First-principles data

With HSE03, we obtain for a Co<sub>3</sub>Ta(0001) slab (#194) (4.1-Å-thick slab) an E<sub>vac</sub> − E<sub>F</sub> of 4.6 eV.

Calculations on a (0001)-oriented film of Co<sub>2</sub>Se<sub>3</sub> (cobalt sesquiselenide) (~10 Å thick, outermost Co replaced by Cr) with PBEsol+SOC (remark: doubtful: the cells may differ in a second way, such as a distortion that only some of them made, so their differences needn't come from the stated change) yield an E<sub>vac</sub> − E<sub>F</sub> of 5.2 eV.

Calculations on an UPTe(100) slab (#139) (8.0-Å-thick slab) with rVV10 yield an E<sub>vac</sub> − E<sub>F</sub> of 5.0 eV.

Calculations on a Ru<sub>2</sub>V<sub>5</sub>(100) slab (#12) (4.6-Å-thick slab) with HISS yield an E<sub>vac</sub> − E<sub>F</sub> of 4.0 eV.

Calculations on an InRhRuTi(110) slab (#216) (8.8-Å-thick slab) with r2SCAN yield an E<sub>vac</sub> − E<sub>F</sub> of 4.4 eV.

With r2SCAN, we obtain for a SnRhLu(10-10) slab (#189) (19.5-Å-thick slab) an E<sub>vac</sub> − E<sub>F</sub> of 3.9 eV.

Calculations on the (100) surface plane of Bi<sub>2</sub>CuO<sub>4</sub> (copper bismuthate) (#139) (5.9-Å-thick slab) with PBEsol yield an E<sub>vac</sub> − E<sub>F</sub> of 4.7 eV. Experimentally, Bi2CuO4 (P4/ncc) has a work function of 5.79 eV (film, UPS secondary-electron cutoff).

Calculations on a Mo<sub>5</sub>W<sub>2</sub>(001) slab (#139) (11.0-Å-thick slab) with r²SCAN+SOC yield an E<sub>vac</sub> − E<sub>F</sub> of 3.8 eV.

With HSE06, we obtain for an Os<sub>2</sub>YSi<sub>2</sub>(100) slab (#139) (6.2-Å-thick slab) an E<sub>vac</sub> − E<sub>F</sub> of 4.5 eV.

Calculations on a Ni<sub>3</sub>Co<sub>2</sub>As<sub>2</sub>(010) slab (#72) (11.0-Å-thick slab) with r2SCAN yield an E<sub>vac</sub> − E<sub>F</sub> of 4.1 eV.

With v2-sregTM, we obtain for a Pd<sub>6</sub>Ca<sub>2</sub>Sb<sub>3</sub>(10-10) slab (#189) (6.6-Å-thick slab) an E<sub>vac</sub> − E<sub>F</sub> of 3.9 eV.

Calculations on a (10-10)-oriented film of Sn<sub>2</sub>AuCo<sub>3</sub> (approximately 11 Å thick, indexed in the ordered unit cell, with Bi on the outermost Sn sites) with HSE06 (remark: doubtful) yield an E<sub>vac</sub> − E<sub>F</sub> of 4.0 eV.

With HSEsol, we obtain for an AgAuZrHf(110) slab (#99) (12.2-Å-thick slab) an E<sub>vac</sub> − E<sub>F</sub> of 4.4 eV.

With optPBE-vdW, we obtain for the (010) surface of FrCuAs (C2/m) (8.3 Å film) an E<sub>vac</sub> − E<sub>F</sub> of 3.9 eV.

With rev-vdW-DF2, we obtain for an InPdPtCa(110) slab (#216) (7.1-Å-thick slab) an E<sub>vac</sub> − E<sub>F</sub> of 3.6 eV.

With PBEsol, we obtain for a CuHfSi<sub>2</sub>(100) slab (#129) (9.1-Å-thick slab) an E<sub>vac</sub> − E<sub>F</sub> of 4.5 eV.